Calculated properties

crystal, space group, functional, energy of formation [eV/atom], experiment
Ge1 Ni7 O12, "R3, No. 146", r2SCAN+U, -1.13, -
CoNi2Pd, P4/mmm, r2SCAN, 0.04, -
Mg1 N3 Zr2, "C2/c, No. 15", r2SCAN, -1.72, -
B19 WIr, Pmma, r2SCAN, -0.30, -
Mo1 Se2 Te2 W1, "P-6m2, No. 187", HSE06+D3, -0.46, -
Li3Be3As2P, Cmme, r2SCAN, -0.61, -
Co3 Si7, "Im-3m, No. 229", r2SCAN, -0.24, -
Cu2 Ge1 Se3, "Pnma, No. 62", HSE06, -0.32, "Cu2 Ge1 Se3 (Cc): formation enthalpy = -170 kJ/mol (at 298 K, by electromotive force measurements)"
Al2 B6 Ti1, "P6/mmm, No. 191", r2SCAN, -0.39, -
B1 Cl1 Mg2 N2, "P-6m2, No. 187", HSE06, -1.24, -
hexagonal GaTe, "P6_3/mmc, No. 194", HSE06+D3, -0.39, "GaTe (C2/m): formation enthalpy = -78.8 kJ/mol (298 K, calorimetry)"
InMo3Te3, P63/m, r2SCAN+rVV10, -0.28, -